Computed values

barium titanate in Amm2, no. 38 was studied in PBE (remark: without LO-TO splitting), where its highest optical phonon frequency at Γ equals 551 cm^-1. In the lab, it shows a highest zone-centre phonon of 532 cm⁻¹ (Raman scattering).

Within PET-OMat-S (machine-learned potential), Na9Ga4 in Cmcm (-4.5% biaxial strain in the (001) plane, other dimensions held) is found to have a strain-induced change in total energy of 15.63 meV per atom and a half-trace of the in-plane stress tensor (compression negative) of -2.246 GPa.

Within GFN1-xTB (tight binding), TiWS3Se in P3m1 (-0.75% biaxial strain in the (0001) plane) is found to have a DOS near EF (about ±0.2 eV) of 0.449 states/eV per atom, a strain-induced change in total energy of 1.241 meV per atom and a half-trace of the in-plane stress tensor (compression negative) of -1.525 GPa.

C2GeSi5 in Cmm2 was studied in r2SCAN, where its ΔHf equals 0.30 eV per atom.

Within PBEsol, YSc₂AlN₄ in Cccm, no. 66 (remark: doubtful: it includes the strain energy of another functional's geometry) is found to have a ΔHf of -1.64 eV per atom.

hexagonal ditantalum nitride in P3̄1m, no. 162 was studied in vdW-DF-C09 (remark: doubtful: it includes the strain energy of another functional's geometry), where its ΔHf equals -1.22 eV per atom. When it is measured, the formation enthalpy is -270.7 kJ/mol (298.15 K, combustion bomb calorimetry).

Within HSE06, ordered Mg₀.₅Cd₀.₅S₀.₅Se₀.₅ in R3m, no. 160 is found to have a calculated minimum direct energy gap of 2.156 eV.

Within PW91, an ultrathin sheet of MoZrTiS₆ is found to have a vacuum work function of 5.75 eV.

AgVS₂ in C2/m, no. 12 was studied in PBEsol, where its atomic volume equals 16.4 Å3/atom.

ScInH₂F₂ in R3m, no. 160 was studied in PET-MAD-S 1.6 (machine-learned potential) (remark: doubtful: it includes the strain energy of another functional's geometry), where its ΔHf equals -1.59 eV per atom.

Al₂NP in P3m1, no. 156 was studied in r2SCAN (remark: without LO-TO splitting), where its highest optical phonon frequency at Γ equals 753 cm^-1.

Within PBEsol, Ti₂CdSi in Pmmm, no. 47 is found to have an atomic volume of 16.0 Å3/atom.

B-type lutetium oxide was studied in PW91, where its ΔHf equals -3.62 eV per atom. As measured, Lu2O3 (Ia-3) has a formation enthalpy of -1900 kJ/mol, or -3.9 eV/atom.

hexagonal diamond Si in P63/mmc was studied in rev-vdW-DF2 (remark: without LO-TO splitting), where its highest optical phonon frequency at Γ equals 501 cm^-1. When it is measured, the highest zone-centre phonon is 516 cm⁻¹ (4-layer polytype, powder, Raman at room temperature).

CsGaVO₄ in Imm2, no. 44 was studied in PBE+U, where its ΔHf equals -2.31 eV per atom.

Within PBE, Ga3Al3As5Sb in P3m1 is found to have a ΔHf of -0.34 eV per atom.